Crystal, Symmetry, Case, Functional, Remark, Result, experiment
SnGeSi14, P-42m, "neutral Ge-on-Si antisite (site 4 of 5), 32-atom cell, from the pure elements", DFT (PBEsol), -, defect formation energy 0.02 eV, -
orthorhombic CsPbBr3, Pnma, "(010) surface, 6.8 Å film", DFT (PBEsol), -, surface energy σ 0.19 J/m², -
CsHgF3, No. 123, under +2% of biaxial strain in the (001) plane, DFT (PBE), -, unit-cell parameter a 4.766 Å; lattice constant c 4.588 Å, -
4H-zinc monosulfide, -, -, PBEsol+D3, -, calculated VBM–CBM gap 2.20 eV, band gap 3.85 eV (4H)
SrMg2FeH8, No. 164, -, DFT (PBE), -, calculated largest spacing between adjacent energy levels near the Fermi level 1.673 eV; calculated gap between the highest occupied and lowest unoccupied levels 1.673 eV, -
Pt5S2Se8, P-3m1, "neutral Se-on-S antisite, 45-atom cell", optB88-vdW, -, D(E) averaged from about 0.4 eV below to about 0.4 eV above EF 0.241 states/eV per atom, -
Zn4S3Se, Amm2, -, DFT (PBE), -, E_f -0.77 eV/atom, -
Sn2TeSSe2, P2/m, "sheet, 1 layer", PBE+D3(BJ), -, cleavage energy 0.37 J/m², -
AgCuAs2S2 (100) surface, No. 31, 3.8 Å film, RPBE, doubtful: it includes the strain energy of another functional's geometry, surface energy σ 0.20 J/m², -
CrSe (chromium monoselenide), No. 194, "(11-20) surface, 3.7 Å film", DFT (PBEsol), not the ground state, D(E) averaged from about 0.4 eV below to about 0.4 eV above EF 0.781 states/eV per atom; degree of spin polarisation around EF 13.19 %; highest spin moment of any atom 2.660 μ_B, -
Li3Sb (trilithium antimonide), No. 225, "neutral Li vacancy (next to 4 Li and 4 Sb), 32-atom cell", PBE0, doubtful, net spin magnetic moment per cell 0.248 μ_B; highest spin moment of any atom 0.026 μ_B, -
SnSSe, No. 12, "free-standing 2D crystal, 2 layers", PBE+D3(BJ), -, calculated VBM–CBM gap 0.83 eV, "SnSSe (alloy, P-3m1): band gap 1.59 eV (nanostructure, diffuse reflectance)"
YInSc2N4, No. 25, -, DFT (LDA), -, E_f -1.64 eV/atom, -
In5PAsSb3 (11-20) surface, No. 160, 6.7 Å film, PBEsol+D3(BJ), doubtful: it includes the strain energy of another functional's geometry, surface energy σ 0.72 J/m², -
In3PAsSb, Imm2, -, MACE-MPA-0+D3(BJ) (machine-learned potential), -, E_f -0.12 eV/atom, -
Al2GeSiO7, No. 8, -, r2SCAN+D3(BJ)-ATM, -, E_f -2.80 eV/atom, -
nitratine (nitrate of soda), No. 167, -, DFT (PBEsol), -, average high-frequency dielectric constant 2.281; directionally averaged long-wavelength refractive index 1.510; ne − no -0.231, "refractive index 1.5 (nitratine, at 589 nm, mean refractive index), size of the birefringence 0.25 (single crystal, green light, optically negative)"
In3AsSb2, No. 44, -, DFT (LDA), -, calculated gap between the highest occupied and lowest unoccupied levels 0.000 eV, -
WSSe, No. 164, "free-standing 2D crystal, 2 layers", DFT (r2SCAN), -, calculated VBM–CBM gap 1.28 eV, "WSSe (P3m1): optical gap 1.9 eV (film, 1 layer, 0 K, photoluminescence)"
GaAlO3, No. 155, "neutral Al vacancy, 40-atom cell", r2SCAN+D3(BJ), -, calculated largest spacing between adjacent energy levels near the Fermi level 4.321 eV; calculated gap between the highest occupied and lowest unoccupied levels 0.154 eV, "GaAlO3 (alloy, R-3c): band gap 6.45 eV (film, XPS energy-loss onset)"
HfMoCN, No. 143, "neutral antisite Mo on the Hf sublattice (3-fold site), 36-atom cell", revTPSS, -, D(E) averaged from about 0.4 eV below to about 0.4 eV above EF 0.280 states/eV per atom, -
MnP-type nickel monosilicide (001) surface, -, 13.7 Å film, DFT (PBE), -, D(E) averaged from about 0.2 eV below to about 0.2 eV above EF 0.377 states/eV per atom, -
L12 hafnium trialuminide (111) surface, No. 221, 7.0 Å film, DFT (PBE), -, D(E) averaged from about 0.2 eV below to about 0.2 eV above EF 0.465 states/eV per atom, -
Ge3Si, No. 156, "neutral antisite Si on the Ge sublattice (next to 3 Ge and 1 Si), 36-atom cell", DFT (LDA), -, calculated gap between the highest occupied and lowest unoccupied levels 0.000 eV, -
NbWMo (010) surface, No. 42, 6.8 Å film, DFT (PBEsol), doubtful: it includes the strain energy of another functional's geometry, surface energy σ 3.20 J/m², -
MgCdSSe (11-20) surface, No. 156, 6.3 Å film, BLYP, -, IP 5.89 eV, -
BaMgC2O6, No. 166, -, PET-MAD-S 1.6+D3(BJ) (machine-learned potential), -, average volume per atom 12.0 Å3/atom, volume 12.21 Å³/atom (diffraction)
SnGa4Se7, No. 7, "neutral Se vacancy (site 6 of 7), 24-atom cell", DFT (PBEsol), -, average outward breathing displacement of the defect's nearest neighbours -0.398 Å; largest host-atom relaxation distance 0.499 Å, -
ZrSn2S6, No. 12, "free-standing 2D crystal, 2 layers", r2SCAN+D3(BJ), -, cleavage energy 0.31 J/m², -
hematite (diiron trioxide), -, "substitutional P on the O site, 8.33% P", DFT (r2SCAN), -, D(E) averaged from about 0.4 eV below to about 0.4 eV above EF 0.344 states/eV per atom; degree of spin polarisation around EF -58.52 %; net spin magnetic moment per cell 30.9 μ_B; highest spin moment of any atom 4.117 μ_B, -
Ti2Pt2GeSi, No. 160, -, DFT (PBEsol), -, hole conductivity effective mass (directional harmonic mean) 0.706 mₑ; Voigt–Reuss–Hill shear modulus 68.60 GPa; isotropic Young's modulus in the Voigt–Reuss–Hill (VRH) scheme 181.9 GPa; elastic tensor component C11 278.9 GPa; elastic tensor component C12 128.4 GPa, -
InCu3O2 (0001) surface, No. 166, 13.0 Å film, PBEsol+D3(BJ), doubtful: it includes the strain energy of another functional's geometry, surface energy σ 0.40 J/m², -